Calculations on Al2RuCu2 (I4/mmm, #139) with MS-PBEl yield an electronic density of states near the Fermi level (within about 0.2 eV) of 0.271 states/eV per atom. Calculations on C10H10Br2N2 (P-1, #2) (under an applied pressure of 4 GPa) with rVV10 yield an effective mass of electrons of 1.97 mₑ. With HSE06, we obtain for SrLa2Al2Ge4 (P-1, #2) (P-1 ordering) an electronic density of states near the Fermi level (within about 0.4 eV) of 0.322 states/eV per atom. With HSE06, we obtain for YAgO2 (P63/mmc, #194) a K0 of 113 GPa. With SevenNet-0 (machine-learned potential), we obtain for Sn2CSi5 (Cmm2, #35) a volume per atom of 20.5 Å³/atom. Calculations on In3Ga3NP4As (P1, #1) ((010) plane strained biaxially by -0.75%) with HSE06 yield a theoretical bandgap energy of 1.09 eV. Calculations on Cu2AlGaO4 (R-3m, #166) with GAM yield a softest optical mode frequency at q = 0 (negative if unstable) of 79.23 1/cm, an orientationally averaged electronic relative permittivity εr,∞ of 5.009, a long-wavelength index of refraction (isotropic average) of 2.238 and a birefringence (ne − no) of -0.145. Calculations on barium cuprate (BaCuO2) (P4/nmm, #129) with PBEsol (remark: doubtful) yield an E_form of -1.67 eV per atom. With HSE06, we obtain for Cu2Sb-type manganese aluminum germanide (P4/nmm, #129) (ε_[100] = +1%, uniaxial) (remark: doubtful) an E(ε) − E(0) of 0.602 meV/atom and a uniaxial tensile stress (negative in compression) of 1.061 GPa. With RPA@r2SCAN, we obtain for KHgH3 (Pm-3m, #221) an E_form of 0.15 eV per atom. Calculations on N-niobium pentoxide (-3.6% equibiaxial strain in (001), other strain components zero) with PBEsol (remark: doubtful: the cell isn't fully relaxed) yield a theoretical minimum direct band gap of 2.171 eV. When unstrained Nb2O5 (orthorhombic, Pbam) is measured, the band gap is 3.5 eV. Calculations on Cs2HfF4Cl2 (C2/m, #12) with PET-MAD-S 1.6 (machine-learned potential) yield a polycrystalline shear modulus in the Voigt-Reuss-Hill approximation of 5.05 GPa, an E_VRH of 13.65 GPa, a polycrystalline Poisson's ratio ν (Hill average) of 0.350, a speed of sound (longitudinal, polycrystalline) of 2.230 km/s, a transverse acoustic velocity vT in polycrystalline form of 1.071 km/s and a θD from elastic constants of 123.0 K. Calculations on RuNi5 (Amm2, #38) ((010) plane strained biaxially by +3.6%) with r2SCAN yield a magnetic moment per atom of 0.78 μB per atom. With PET-OMat-S (machine-learned potential), we obtain for TiCo4Ge3 (I4/mmm, #139) a volume per atom of 12.4 Å³/atom. With r2SCAN, we obtain for wadsleyite (magnesium orthosilicate) (under an applied pressure of 5 GPa) a lattice parameter along the a axis of 5.649 angstrom, a b lattice parameter of 11.34 angstrom, a unit cell dimension c of 8.141 angstrom, a crystal density of 3.584 g/cc, a mean nearest-neighbour (NN) spacing of 1.769 angstrom and a shortest O–X distance (X in the first shell) of 1.629 angstrom. Experiment gives Mg2SiO4 (Imma) a = 5.698, b = 11.438, c = 8.257 Å (diffraction, on the paper's own axes). Experiment gives Mg2SiO4 (wadsleyite, Imma) at ambient pressure a density of 3.47 g/cm³ (up to 3 wt% possible). Calculations on BaHSeI (P63mc, #186) (lattice parameters set to BaHSI values) with LAK yield an effective mass of electrons of 0.73 mₑ. With SCAN, we obtain for Hf3ZrS8 (P2/m, #10) (remark: doubtful: it includes the strain energy of another functional's geometry) a ΔE relative to the R-3m configuration of 0.111 meV/atom. Calculations on C4H9NO2Se (P-1, #2) with G0W0+BSE yield a lowest direct exciton binding energy of 2.307 eV, an energy of the lowest optically active exciton of 5.599 eV and a refractive index n at 589 nm with electron-hole interaction of 1.702. With SOGGA11, we obtain for YHfTaO6 (P-31c, #163) (remark: without LO-TO splitting) a highest-frequency Γ mode without LO–TO splitting of 724 1/cm. Calculations on Nb5MoC3N3 (P3m1, #156) with HSE06 yield a theoretical bandgap energy of 0.00 eV. With MACE-MPA-0 (machine-learned potential), we obtain for LaBiGeN2O2 (P3m1, #156) a softest optical mode frequency at q = 0 (negative if unstable) of 54.85 1/cm. Calculations on In2Si2S5O (Cm, #8) with PBEsol yield an E_form of -0.76 eV per atom. With PET-OMat-S (machine-learned potential), we obtain for Pd7Sn3 (C2/m) (+3% biaxial strain in the (001) plane, other dimensions held) an E(ε) − E(0) of 24.56 meV/atom and an average in-plane stress (tensile positive) of 7.075 GPa. With LDA (VWN), we obtain for Sn2GeSe6 (P-3m1) (remark: doubtful: the gap is so narrow that the bands may be crossed or inverted) a theoretical minimum direct band gap of 0.342 eV.